DFT results

According to DFT (PBE), AgO6SbTi2 (space group R3, No. 146) has a theoretical electronic band gap of 2.2 eV.

At the hybrid DFT (HSE06) level, CO4Sn (space group C2, No. 5) shows a theoretical electronic band gap of 2.8 eV.

At the DFT (PBE) level, PdPtSi2 (space group Pmn21, No. 31) (+3% [010] uniaxial strain) shows a theoretical electronic band gap of 0.0 eV.

According to HSE03, BiSb3SeTe5 (space group Cm, No. 8) (-1% biaxial strain parallel to (001)) has a theoretical electronic band gap of 0.4 eV.

At the DFT (r2SCAN) level, ordered Ga0.75Al0.25Sb (space group P3m1, No. 156) shows a theoretical electronic band gap of 0.4 eV.

According to revPBE, NbO10Ta2V (space group Pm, No. 6) (pressurized to 4.5 GPa) has a theoretical electronic band gap of 1.5 eV.

According to vdW-DF-cx, BrCsGeI2 (space group Pm, No. 6) (with the lattice vectors of CsGeClI2) has a theoretical electronic band gap of 0.4 eV.

At the DFT (PBEsol) level, an isolated sheet of NbS3Se3W2 shows a theoretical electronic band gap of 0.0 eV.

At the DFT (PBEsol) level, Bi2FeO6Sc (space group R3, No. 146) ([11-20]–[0001] shear strain: +2.25%) (remark: not the ground state) shows a theoretical electronic band gap of 0.9 eV.

At the r2SCAN0 level, ordered Ge2.5Si0.5N4 (space group Pm, No. 6) shows a theoretical electronic band gap of 4.8 eV.

According to HSE06@PBE, B4N3P (space group Cm, No. 8) has a theoretical electronic band gap of 2.2 eV.

According to PBE0@PBE, alpha-quartz SiO2 (space group P3221) (+1% uniaxial strain along [0001]) has a theoretical electronic band gap of 8.3 eV. In the lab, unstrained SiO2 (quartz, P3121) shows a band gap of 9.0 eV (approximate).

According to rev-vdW-DF2, an isolated sheet of AsBrW (ε_biax = -0.5% in plane) has a theoretical electronic band gap of 0.0 eV.

At the hybrid DFT (HSE06) level, Cd3Se3TeZn (space group P3m1, No. 156) shows a theoretical electronic band gap of 1.5 eV.

At the DFT-LDA level, ZrC2 (space group I41/amd) (on the lattice of ZrO2) shows a theoretical electronic band gap of 0.0 eV.

According to DFT (PBEsol), Al3As2P (space group I-4m2, No. 119) (uniaxial [100] strain of +2.25%, laterally clamped) has a theoretical electronic band gap of 1.2 eV.

At the GW (G0W0@PBEsol) level, epsilon-FeSi (space group P213) (+0.8% uniaxial strain along [001]) (remark: doubtful: the step to a band edge, which was taken from another method's bands, may not hold here) shows a theoretical electronic band gap of 0.2 eV. As measured, unstrained FeSi (B20, P213) has a band gap of 0.06 eV (approximate value).

According to HSE06@PBE, AuSbF4 (space group Cmmm) has a theoretical electronic band gap of 1.7 eV.

According to DFT (PBEsol), BaSi (space group Cmcm, No. 63) (with the lattice vectors of BaGe) has a theoretical electronic band gap of 0.0 eV.

At the DFT (PBE) level, BaO6SrTi2 (space group P4/mmm, No. 123) (with the lattice vectors of BaSrHf2O6) shows a theoretical electronic band gap of 1.5 eV. When Ba0.5Sr0.5TiO3 (alloy, Pm-3m) is measured, the optical gap is 3.05 eV (film, spin-coated at 5500 rpm on Si, annealed at 850 C, Tauc plot from reflectance).

At the HSE06@PBE level, beta-GaS (space group P63/mmc, No. 194) (-0.8% biaxial strain parallel to (0001)) shows a theoretical electronic band gap of 2.3 eV. In experiments on unstrained GaS (beta, hexagonal layered, P63/mmc), the band gap is 2.62 eV (single crystal, 10 K, optical transmission).

At the DFT (PBE) level, PdNi5 (space group R32) (no spin) shows a theoretical electronic band gap of 0.0 eV.

According to revPBE, Rb2TaNbS6 (space group Fm-3m) has a theoretical electronic band gap of 0.0 eV.

According to r2SCANh, HfO2 (space group Pbcn, No. 60) has a theoretical electronic band gap of 6.2 eV. Measurements on HfO2 (monoclinic, P21/c) find a band gap of 5.54 eV (single crystal, optical measurement quoted from earlier work).

At the PBE+D3(BJ) level, NbPF (space group P-6m2) shows a theoretical electronic band gap of 0.0 eV.

At the B3LYP level, AlCuSe4Si (space group I-4, No. 82) (-1.5% biaxial strain parallel to (001)) shows a theoretical electronic band gap of 3.2 eV.

According to optB88-vdW, O5TaV (space group P21/m, No. 11) ([100]–[010] shear strain: +1.2%) (remark: doubtful: the cell may not be fully relaxed) has a theoretical electronic band gap of 1.8 eV.

According to PBE0@PBE, AsK4PZn (space group R3m, No. 160) (-1.5% [11-20] uniaxial strain) has a theoretical electronic band gap of 2.1 eV.

According to SCAN, Ag4BiPSr (space group R3m, No. 160) has a theoretical electronic band gap of 0.0 eV.

According to DFT (PBE), SrCaSn2O6 (space group Fm-3m) has a theoretical electronic band gap of 1.6 eV.

At the DFT (PBE) level, AuGdIn (space group P-62m, No. 189) ([11-20]–[0001] shear strain: +4.5%) shows a theoretical electronic band gap of 0.0 eV.

At the DFT-LDA level, S2Se2TaW (space group P3m1, No. 156) (+1.2% [1-100] uniaxial strain) shows a theoretical electronic band gap of 0.0 eV.